- Zr6AuIn (Pm-3): r2SCAN Zr 4d projected DOS at the Fermi level (states/eV per Zr atom) 1.02, Au 5d projected DOS at the Fermi level (states/eV per Au atom) 0.088, In 5s projected DOS at the Fermi level (states/eV per In atom) 0.039, In 5p projected DOS at the Fermi level (states/eV per In atom) 0.16
- Cs2MgTiS4 (Fddd): HSE06 calculated band gap Eg 3.3 eV
- Y2MnFe (R3m): r²SCAN+rVV10 local magnetic moment on Mn 2.54 μB, local magnetic moment on Fe -1.99 μB
- CoTe2 (P63mc): r²SCAN+rVV10 imaginary dielectric function ε2 (interband only) at 0.5 eV 19, imaginary dielectric function ε2 (interband only) at 0.75 eV 26, imaginary dielectric function ε2 (interband only) at 1 eV 23, imaginary dielectric function ε2 (interband only) at 1.25 eV 34, imaginary dielectric function ε2 (interband only) at 1.5 eV 20, imaginary dielectric function ε2 (interband only) at 2 eV 16
- Rb4Au6S5 (P-62c): r²SCAN+rVV10 shifted to the HSE06 gap calculated optical absorption onset relative to Eg 0.58 eV, energy at which direct absorption first reaches 10 per micrometre 3.54 eV, direct absorption coefficient at 589 nm 0.00 per μm, ideal PCE at 0.5 μm absorber thickness (direct transitions only) 5.6 %
- YRhBN (P4/nmm): r2SCAN electric field gradient (EFG) Vzz at yttrium nuclei -11.9 ×10²¹ V/m², (Vxx − Vyy)/Vzz at the Y site 0.00, electric field gradient (EFG) Vzz at rhodium nuclei 17.7 ×10²¹ V/m², (Vxx − Vyy)/Vzz at the Rh site 0.00, electric field gradient (EFG) Vzz at boron nuclei -1.15 ×10²¹ V/m², (Vxx − Vyy)/Vzz at the B site 0.00
- CsRbSiTe3 (C2/m): r²SCAN+rVV10 second-order elastic constant C11 23.0 GPa, second-order elastic constant C12 1.7 GPa, second-order elastic constant C13 10.1 GPa, second-order elastic constant C22 34.2 GPa, second-order elastic constant C23 4.9 GPa, second-order elastic constant C33 29.1 GPa
- C7H11ClN2OS (C2): r²SCAN+rVV10 mean atomic volume 10 Å³/atom; vs expt.: volume 10.41 Å³/atom (173 K, diffraction)
- ZnCr2O7 (P21): r²SCAN + SOC SOC-induced valence-band spin splitting 0.00 meV, spin splitting of the conduction band 3 meV
- K2AgInCl6 (P21/c): r²SCAN+rVV10 mean Bader charge on potassium atoms 0.87 e, mean Bader charge on silver atoms 0.65 e, mean Bader charge on indium atoms 1.72 e, mean Bader charge on chlorine atoms -0.69 e
- CrAt2 (C2/m): r²SCAN+rVV10 absolute value of the spin moment μS at the Cr site (SOC included) 3.81 μB
- HfCrAs2 (P-3m1): r2SCAN mean energy of the filled arsenic 4p states measured from the Fermi level -3.53 eV
- Ba2Mg2P3 (C2/m): r²SCAN+rVV10 electron density-of-states effective mass 1.4 m₀, CB effective density of states at 300 K 4.2e+19 cm^-3, energy distance from the lowest conduction band to the next 0.29 eV, hole mass 0.89 m₀, hole DOS effective mass 1.4 m₀, effective density of states for holes at T = 300 K 4.3e+19 cm^-3
- ZrTi2NiPd3As4 (Pm): r2SCAN mean Bader atomic volume of zirconium 13.4 Å3, mean Bader atomic volume of titanium 10.7 Å3, mean Bader atomic volume of nickel 12.8 Å3, mean Bader atomic volume of palladium 18.1 Å3, mean Bader atomic volume of arsenic 20.5 Å3
- Ni3Sn-type ZrNi3: r2SCAN real part of the dielectric function at 633 nm 5.9, imaginary part of the dielectric function at 633 nm 33
- SrMg2Ni2 (I4/mmm): r2SCAN ωp 4.38 eV, root-mean-square Fermi velocity 5.31 ×10⁵ m/s, ρ·λ 14.4 ×10⁻¹⁶ Ω m², lowest plasma frequency ωp 3.83 eV, max. plasma freq. 5.31 eV, resistivity × MFP along the best axis 9.25 ×10⁻¹⁶ Ω m²
- SrCaCuF6 (P-31c): r2SCAN minimum Cu–F interatomic distance 2.03 Å, minimum Ca–F interatomic distance 2.25 Å, minimum Sr–F interatomic distance 2.44 Å
- Na3Ca3AlSb4 (P63mc): r²SCAN+rVV10 splitting of the top two valence bands 0.36 eV
- Rb3EuF7 (Cm): r²SCAN shifted to the HSE06 gap calculated optical absorption onset relative to Eg 0.03 eV, energy at which direct absorption first reaches 10 per micrometre 1.51 eV, direct absorption coefficient at 589 nm 4.7 per μm, ideal PCE at 0.5 μm absorber thickness (direct transitions only) 29.3 %
- LiAmO2 (Pnma): r2SCAN mean Bader atomic volume of lithium 3.2 Å3, mean Bader atomic volume of americium 18.4 Å3, mean Bader atomic volume of oxygen 16.3 Å3
- LaMg5Pd2 (Immm): r2SCAN La 5d orbital occupancy per atom 2.4, mean energy of the filled lanthanum 5d states measured from the Fermi level -1.80 eV, La 4f orbital occupancy per atom 0.2, mean energy of the filled lanthanum 4f states measured from the Fermi level -1.59 eV, Pd 4d orbital occupancy per atom 9.6, mean energy of the filled palladium 4d states measured from the Fermi level -3.36 eV
- Ba2MgAl3Ge4 (P-4m2): r2SCAN (remark: metallic, and in good metals electrons carry most of the heat) bulk-to-shear modulus ratio 1.94, longitudinal wave velocity 4.43 km/s, transverse acoustic velocity 2.45 km/s, mean sound speed 2.73 km/s, θ_Debye 284 K, κL,min 0.63 W m-1 K-1
- Sc2Pd2Bi (P4/mbm): r2SCAN G-modulus 32.9 GPa, Young's modulus of elasticity 89.1 GPa, Poisson's ratio (μ) 0.35, D_calc 8.59 g/cc, K 101 GPa, elastic anisotropy (universal index) 0.00
- K3Li2ZnF8 (C2/m): r2SCAN K 3p orbital occupancy per atom 6.0, DOS-weighted average of E − E_VBM over occupied K 3p states -10.46 eV, Zn 3d orbital occupancy per atom 10, DOS-weighted average of E − E_VBM over occupied Zn 3d states -2.47 eV, F 2p orbital occupancy per atom 5.7, DOS-weighted average of E − E_VBM over occupied F 2p states -2.06 eV